According to DFT (PBEsol), the (110) face of hafnium tin sulfide (HfSnS4) (space group Imma, #74) (7.7 Å thin film) has a theoretical bandgap energy of 0.90 eV.
At the DFT (LDA) level, the (010) face of cobalt copper silicide (CoCuSi2) (space group Pmn21, #31) (10.4 Å thin film) shows a theoretical bandgap energy of 0.00 eV.
At the DFT (PBE) level, the (11-20) surface of PdFe (space group R-3m) (9.5 Å film) shows a surface formation energy of 1.64 J m-2.
At the hybrid DFT (HSE06) level, the point defect P_S (3-fold site) in a sheet of bismuth sulfide (Bi2S3) (8.33% P doping) (remark: doubtful) shows an E_vac − E_VBM of 6.58 eV.
According to DFT (r2SCAN), Zn substituting for In in InGaAsBi (space group R3m) (1 in 7) has a substitution energy of 0.34 eV.
According to DFT (r2SCAN), the (101) face of indium telluride (InTe) (space group I4/mcm, #140) (8.1 Å thin film) has an E_vac − E_VBM of 4.31 eV.
At the rev-vdW-DF2 level, a two-dimensional structure of Al8Te2Se3S3 (space group Cm, #8) (1-layer-thick film) (remark: doubtful) shows an E_vac − E_VBM of 5.37 eV.
At the WC level, CuPt-ordered Ga2PAs (space group R3m, #160) shows a V/N of 21.8 Å³ per atom.
At the DFT (PBE) level, chalcopyrite CuGaTe2 shows a cell length a of 6.095 Å and a unit-cell parameter c of 12.17 Å. In the lab, CuGaTe2 (I-42d) shows a = 6.013, c = 11.93 Å (chalcopyrite, 298 K).
According to DFT (LDA), the (110) surface of CuTe (space group Fm-3m) (5.7 Å film) has a theoretical bandgap energy of 0.00 eV.
According to PET-MAD-S 1.6 (machine-learned potential), the rhombohedral Bi(11-20) surface (space group R-3m, #166) (6.9 Å thin film) has a surface formation energy of 0.52 J m-2. In experiments on Bi (phase not stated), the mean surface energy is 0.55 J/m² (523 K).
According to DFT (PBE), the (001) surface of Ta2WSi6 (space group C222) (6.5 Å film) has an electron work function of 3.93 eV.
At the SevenNet-l3i5 (machine-learned potential) level, the neutral point defect V_S in cobalt tin sulfide (Co3Sn2S2) (space group R-3m, #166) (28 atoms per supercell, pure elements as reference) shows an E_form of 1.88 eV.
According to DFT (PBEsol), Ni substituting for Pt in Ru2Pt (space group R32) (12.5% Ni) has a D(E) averaged from about 0.4 eV below to about 0.4 eV above EF of 1.116 states/eV per atom.
At the DFT (r2SCAN) level, the point defect Fe_Zn (site 1 of 5) in cadmium zinc oxide (CdZn5O6) (space group P3m1, #156) (1/15 substitution) (remark: doubtful: the moment doesn't fit the electron count, so bands are partly filled on this k-mesh) shows a theoretical widest band gap in the vicinity of the Fermi level of 0.749 eV and a theoretical energy of the lowest unoccupied state relative to the highest occupied state of 0.000 eV.
At the PBE+D3 level, cesium calcium zinc bromide (Cs2CaZnBr6) (space group Fm-3m, #225) shows a formation enthalpy of -1.90 eV per atom.
At the DFT (PBEsol) level, a (100) film of IrRh5 (about 13 Å thick ({111} on the underlying cubic axes), with Cu for the outermost Rh) shows an electron work function of 4.99 eV.
At the PBE0@PBE level, Cd9ZnHg2S12 (space group Cm) shows a theoretical bandgap energy of 2.57 eV.
According to SevenNet-0 (machine-learned potential), Al3Ga3As4Sb2 (space group Cm, #8) has a V/N of 25.6 Å³ per atom.
At the DFT (PBE) level, the intermetallic Mg2Zn(10-10) surface (space group P-62m, #189) (13.9 Å thin film) shows an electron work function of 3.52 eV.
At the DFT (LDA) level, the point defect W_Nb in potassium niobium oxide (KNbO3) (space group Pm, #6) (biaxial ε∥ = +2.25% on (001), doping level 1/6) (remark: doubtful) shows a cell length a of 3.889 Å.
According to PBE+D3(BJ), MgCd2ZnO4 (space group Amm2) has a V/N of 14.9 Å³ per atom.
According to SCAN, Ag (space group Fm-3m) has a V/N of 16.9 Å³ per atom. Measurements on it find a volume of 16.87 Å³/atom (diffraction).
According to DFT (PBE), magnesium ruthenium oxide (MgRuO3) (space group R3c, #161) has a formation enthalpy of -1.60 eV per atom.